First-principles data

* NaLi2AgO2 (Ibam): r2SCAN atomic volume 11.5 Å3/atom
* O7 Re2 Y2 (Fd-3m): r2SCAN atomic volume 12.2 Å3/atom
* Li2IrSn (F-43m): PBE atomic volume 15.5 Å3/atom
* Cu6 Lu4 S9 (P-1): r2SCAN atomic volume 18.7 Å3/atom
* Na6 O7 Si2 (P-1): r2SCAN atomic volume 12.3 Å3/atom
* BaFeF4 (Cmc21): PBE atomic volume 15.8 Å3/atom [observed: volume 15.33 Å³/atom (diffraction)]
* Ba1 Cu1 Sb1 (P63/mmc): HSE06 atomic volume 29.4 Å3/atom
* Co2 Mn2 Rh1 Sb1 (P4mm): r2SCAN atomic volume 13.5 Å3/atom
* Ir5 Lu1 (F-43m): PBE atomic volume 16.6 Å3/atom
* CsNbN2 (Fd-3m): r2SCAN+rVV10 atomic volume 21.8 Å3/atom
* Ce1 Ga1 Mg1 (P-62m): r2SCAN atomic volume 24.8 Å3/atom [observed: volume 24.79 Å³/atom (diffraction)]
* Li2TiVO4 (P2/m): r2SCAN+U atomic volume 9.1 Å3/atom
* Bi2 Cl1 In1 S4 (C2/m): r2SCAN+rVV10 atomic volume 23.2 Å3/atom
* Al2 La1 (I41/amd): r2SCAN atomic volume 25.7 Å3/atom
* F6 Mg2 Pb1 (P4/mmm): HSE06 atomic volume 13.8 Å3/atom
* Bi3 La1 O4 Te2 (Cmcm): r2SCAN+D4 atomic volume 20.6 Å3/atom
* La3 Sb1 Se3 (Cc): r2SCAN+rVV10 atomic volume 28.1 Å3/atom
* W3NiB3 (Cmcm): r2SCAN atomic volume 10.3 Å3/atom
* NaLi2Si (P63/mmc): r2SCAN atomic volume 20.4 Å3/atom
* cubic perovskite KMgF3: r2SCAN atomic volume 12.6 Å3/atom [observed: volume 12.67 Å³/atom (diffraction)]
* I6 K2 Te1 (Fm-3m): r2SCAN atomic volume 44.6 Å3/atom
* Be2 Nb2 Zn1 (P4/mbm): r2SCAN atomic volume 13.2 Å3/atom
* Be4 Co1 Nb1 (P6/mmm): r2SCAN atomic volume 10.1 Å3/atom
* Be2 H7 La1 (P1): r2SCAN atomic volume 9.1 Å3/atom